crystal; space group; case; theory; remark; result; experiment
V2Ru3Cu; P4/mmm; -; hybrid DFT (HSE06); -; bulk modulus 259 GPa; -
CaOs2Al3; P4/mmm; -; HISS; -; volume per atom 16.4 A^3/atom; -
ordered Cd0.5Hg0.25Zn0.25Te0.75S0.25; Pmm2; -; DFT (PBEsol); -; elastic-constant Debye temperature TD 174.3 K; -
Ir2CuAl; Fm-3m; -; PET-OMat-S (machine-learned potential); -; "C44 133.0 GPa; Poisson's ratio from the Hill-averaged bulk and shear moduli 0.321; polycrystalline longitudinal sound velocity 4.874 km s⁻¹; transverse wave speed cT in a polycrystalline solid 2.505 km s⁻¹; elastic-constant Debye temperature TD 350.8 K"; -
SrCo2In2; I4/mmm; -; MS2; -; DOS within ~0.2 eV of EF 0.483 states/eV per atom; -
K3ScCl6; R-3; +2.4% uniaxial strain along [0001], other dimensions held; hybrid DFT (HSE06); without LO-TO splitting; ω_max(Γ) 277 1/cm; -
Lu2Rh2Sb; Immm; -; PET-OMat-S (machine-learned potential); -; bulk modulus 114 GPa; -
nitrogen (N); C2/c; -; r2SCAN+D3(BJ); -; calculated minimum direct band gap 8.180 eV; N2 (Pa-3): optical gap 8.5 eV (film, 6 K, VUV absorption)